First-principles data

- O3-NaRhO2 (R-3m): r2SCAN volume per atom 10.7 Å^3/atom [measured: volume = 10.75 Å³/atom (diffraction)]
- VSbP (I4/mmm): r2SCAN+rVV10 volume per atom 19.3 Å^3/atom
- L10 CoPd: r2SCAN volume per atom 13.1 Å^3/atom
- La12Cu5AlSi3S28 (P1): rev-vdW-DF2 volume per atom 22.0 Å^3/atom
- PtAlCrSe4 (P3m1): r2SCAN+rVV10 volume per atom 21.5 Å^3/atom
- Ag3NiNbO5 (P2_1): r2SCAN+U volume per atom 13.6 Å^3/atom
- Co3ZrO5 (Pc): r2SCAN+U volume per atom 11.7 Å^3/atom
- Mg2NiP2 (P2_1/m): r2SCAN+rVV10 volume per atom 17.1 Å^3/atom
- Co7P25 (R-3): r2SCAN volume per atom 14.5 Å^3/atom
- ThMn3Ni2 (P6/mmm): r2SCAN volume per atom 16.2 Å^3/atom
- WC (I4_1md): r2SCAN volume per atom 10.4 Å^3/atom [measured: WC (P-6m2): volume = 10.32 Å³/atom (diffraction)]
- Cs26Al2P6Te7 (P-3): SCAN volume per atom 47.1 Å^3/atom
- Au2IrWSe6 (P2_1/m): r2SCAN+rVV10 volume per atom 21.9 Å^3/atom
- Mo2O3 (R-3c): r2SCAN+U volume per atom 12.0 Å^3/atom
- Ga2IrO5 (P2/m): r2SCAN volume per atom 11.2 Å^3/atom
- Cu2Au4O3 (P-3m1): r2SCAN volume per atom 13.4 Å^3/atom
- CdMn2WO6 (R3): r2SCAN+U+rVV10 volume per atom 11.7 Å^3/atom
- LaTi3O6 (P2_1/m): r2SCAN+U volume per atom 12.1 Å^3/atom
- PtIr2O6 (P4_2/mnm): r2SCAN volume per atom 10.7 Å^3/atom
- Cu4FeGa3Rh2O11 (P3m1): r2SCAN+U volume per atom 11.3 Å^3/atom
- Fe3Ni4Zn (P4/mmm): r2SCAN volume per atom 11.3 Å^3/atom
- Cs2CI (I-42d): r2SCAN volume per atom 42.5 Å^3/atom
- Ca2Fe2(CO3)5 (P1): r2SCAN volume per atom 11.2 Å^3/atom
- Ti5Fe3C (P4/mmm): PBEsol volume per atom 12.5 Å^3/atom
- Ti3MnO (Pm-3m): r2SCAN volume per atom 13.8 Å^3/atom
- BaGa2TiO6 (R3m): r2SCAN volume per atom 11.8 Å^3/atom
- Ni3Fe2TiO8 (P2): r2SCAN+U volume per atom 10.6 Å^3/atom
- MnInAs (P4/nmm): r2SCAN volume per atom 23.7 Å^3/atom
- Cu25Al7 (Fm-3m): r2SCAN volume per atom 12.0 Å^3/atom
- Al2Si2O7 (P-1): r2SCAN volume per atom 8.2 Å^3/atom
- NaSr4Ru3O12 (P2_1/c): r2SCAN volume per atom 12.6 Å^3/atom
- RhBi2 (P-1): r2SCAN+rVV10 volume per atom 25.4 Å^3/atom [measured: RhBi2 (P21/c): volume = 24.14 Å³/atom (diffraction)]